First-principles data

- La2Zn2AsSbO2 (space group P4mm): PET-MAD-S 1.6 (machine-learned potential) lowest optical phonon at the zone centre (negative if imaginary) 55.11 cm⁻¹, mean lattice thermal conductivity at 300 K 3.560 W/(m K), lattice thermal conductivity across the c axis at 300 K 4.734 W/(m K), lattice thermal conductivity along the c axis at 300 K 1.212 W/(m K), mean lattice thermal conductivity at 300 K with a single isotope of each element 3.577 W/(m K)
- MgHg4S4Se (space group R3m), -0.8% biaxial strain in the (0001) plane: CHGNet 0.3.0 (machine-learned potential) (remark: without LO-TO splitting) highest zone-center phonon 318 cm-1
- ordered Mg0.2Cd0.8Te (space group No. 119): PET-OMat-S (machine-learned potential) bulk modulus 35 GPa
- V3C2N (space group No. 71), under biaxial strain of +1.5% in the (001) plane, other dimensions fixed: DFT (PBEsol) calculated band gap 0.00 eV
- AlSc3GaN5 (space group No. 160): DFT (PBEsol) hole mass (harmonic mean over directions) 0.596 m_e, shear modulus (Hill average) 144.2 GPa, Young's modulus (Hill average) 355.5 GPa, elastic constant C11 440.5 GPa, elastic constant C12 127.2 GPa
- PtAg3 (space group Pm-3m), -1% uniaxial strain along [001]: rSCAN density of states within about 0.2 eV of the Fermi level 0.293 states/eV per atom, mean Fermi velocity 9.764 10⁵ m/s, energy relative to the unstrained cell 0.439 meV/atom, uniaxial stress, positive in tension -0.714 GPa
- thortveitite-type manganese pyroarsenate: DFT (PBEsol) (remark: not the ground state) formation energy -1.32 eV/atom
- Sc2S2Se (space group No. 71): DFT (r2SCAN) bulk modulus 61 GPa
- InGa3PBi3 (space group Pmm2): hybrid DFT (HSE06) lowest optical phonon at the zone centre (negative if imaginary) 24.94 cm⁻¹
- Hf4GeC2S (space group No. 187): DFT (PBEsol) lowest optical phonon at the zone centre (negative if imaginary) 69.70 cm⁻¹, resistivity from phonons at 300 K (in the basal plane) 27.76 μΩ cm, resistivity from phonons at 300 K (along c) 47.25 μΩ cm, electron-phonon coupling constant λ 0.523, electrons' mean free path at 300 K 6.136 nm
- PbTiF6 (space group No. 225), +1.5% [001] uniaxial strain: DFT (PBEsol) mean electronic relative permittivity 2.506, long-wavelength refractive index (mean over directions) 1.583, birefringence (extraordinary less ordinary index) -0.002
- Ga7P5As2 (space group R3m): DFT (PBEsol) (remark: without LO-TO splitting) highest zone-center phonon 379 cm-1
- cerium dicarbide (space group No. 139): DFT (r2SCAN) volume 14.9 Å³/atom [lab value: volume = 16.21 Å³/atom (diffraction)]
- ordered Zr0.25Ti0.75Te2 (space group No. 166): WC (remark: doubtful) density of states within about 0.4 eV of the Fermi level 0.484 states/eV per atom
- calcium diantimonide (space group No. 11): DFT (PBEsol) density of states within about 0.2 eV of the Fermi level 0.288 states/eV per atom
- ZrV2S3Se3 (space group P3m1): vdW-DF density of states within about 0.2 eV of the Fermi level 0.503 states/eV per atom, spin polarisation near the Fermi level 75.79 %, largest spin moment on one atom 1.301 μB
- PbGeAs2 (space group I-42d): DFT (PBEsol) (remark: doubtful: differences from other cells or methods may come from unequal k-meshes, smearings or other settings; without LO-TO splitting) highest zone-center phonon 265 cm-1
- Zr3IrCoNiAl3 (space group No. 174): DFT (PBEsol) calculated band gap 0.00 eV
- silver aluminum telluride (space group No. 156): AM05 (remark: without LO-TO splitting) highest zone-center phonon 290 cm-1
- W4CuAl5 (space group No. 123): DFT (PBEsol) bulk modulus 164 GPa
- WTiSi2C4 (space group No. 156): MACE-MPA-0 (machine-learned potential) (remark: doubtful: the cell is unstable against strain in DFT) shear modulus (Hill average) 71.09 GPa, Young's modulus (Hill average) 187.6 GPa, elastic constant C11 298.8 GPa, elastic constant C12 112.8 GPa, elastic constant C13 106.4 GPa, elastic constant C33 309.0 GPa
- SnGe7Si4 (space group No. 1), under biaxial strain of +1.6% in the (001) plane, other dimensions fixed: DFT (r2SCAN) mean distance to the nearest neighbour 2.438 Å, shortest distance from Sn to its first shell of neighbours 2.598 Å, longest distance from Sn to its first shell of neighbours 2.639 Å
- VPtS3Te (space group No. 156): rVV10 density of states within about 0.2 eV of the Fermi level 0.416 states/eV per atom, spin polarisation near the Fermi level 83.22 %, largest spin moment on one atom 1.177 μB
- TlInSeCl6 (space group No. 82), uniaxial strain ∥ [001]: -2.4%, transverse dimensions constant: DFT (PBEsol) (remark: without LO-TO splitting) highest zone-center phonon 295 cm-1
- CaO2 (space group Cmcm), -3% biaxial strain in the (001) plane: DFT (PBEsol) energy relative to the unstrained cell 15.46 meV/atom, mean in-plane stress, positive in tension -6.037 GPa
- Ni5ZnAl2 (space group No. 65): DFT (PBEsol) elastic Debye temperature 521.1 K
- AuBi3O6 (space group No. 10): DFT (r2SCAN) (remark: doubtful: two programs disagree under PBEsol) hole mass (harmonic mean over directions) 1.448 m_e
- Cu4Hg2SiGeS8 (space group No. 6), -1% [100] uniaxial strain: CAM-B3LYP calculated band gap 4.29 eV
- NaIn3P2Te2 (space group P-4m2): r2SCAN+rVV10 volume 30.9 Å³/atom
- HfPd5Zn (space group P4/mmm): PET-OMat-S (machine-learned potential) formation energy -0.62 eV/atom
- InAl4As4Sb (space group No. 44): PET-MAD-S 1.6+D3(BJ) (machine-learned potential) bulk modulus 63 GPa
- Ga3VO7 (space group No. 160): r2SCAN+rVV10 hole mass (harmonic mean over directions) 1.977 m_e